At the r2SCAN level, Fe5Al8 in I-43m shows a maximum local moment m_max of 2.39 Bohr magnetons, a magnetization of 0.00 T, an absolute spin polarisation at the Fermi level of 0.00 % and a min(E_non-FM) − E_FM of -31 meV per magnetic atom.

At the r2SCAN level, SrF2 in P6_3mc shows a V/N of 15.8 Å^3/atom. Experimentally, SrF2 (Fm-3m) has a volume of 16.26 Å³/atom (diffraction).

At the r2SCAN level, Ti3VN5 in Cm shows a V/N of 10.0 Å^3/atom.

According to r2SCAN+U+rVV10, Co3O2(TeO3) in P1 has a maximum local moment m_max of 2.61 Bohr magnetons, a magnetization of 0.08 T and a min(E_non-FM) − E_FM of -41 meV per magnetic atom.

At the r2SCAN level, a Mg2Ni2H(010) slab in Cmce (without spin polarization) shows a surface formation energy of 1.17 J/m².

At the r2SCAN level, SrHf2H6 in P4/nmm shows a volumetric mass density of 8.04 g/cm^3, a ΔE vs. competing phases of 61 meV per atom, an E_coh of 3.69 eV per atom and a total DOS at the Fermi energy of 0.33 per eV per atom.

According to r2SCAN+U, Cu2FeF6 in P-1 has a calculated E_g^dir of 0.49 eV.

At the r2SCAN+rVV10 level, Ru2SiO7 in C2/c shows a maximum local moment m_max of 1.06 Bohr magnetons, a magnetization of 0.00 T and a min(E_non-FM) − E_FM of -183 meV per magnetic atom.

At the the learned potential PET-MAD, at its own relaxed structure and not DFT's level, Bi2Zn4Te7 in P3m1 shows a volume after relaxation with a machine learning potential of 31.25 Å^3/atom, a ML-potential energy of formation for structures optimised with the same potential of -0.453 eV per atom and a MLIP energy above competing phases (MLIP-relaxed structures) of 25 meV per atom.

At the r2SCAN+U+rVV10 level, FeI3 in Fd-3m shows a net magnetisation per magnetic atom with non-collinear spins allowed of 0.00 Bohr magnetons.

According to r2SCAN, Hf3V7MnAl in P3m1 has a shear modulus of elasticity of 51 GPa and an elastic modulus of 131 GPa.

According to r2SCAN+U, InAl2TiO6 in Pnnm has a V/N of 13.1 Å^3/atom.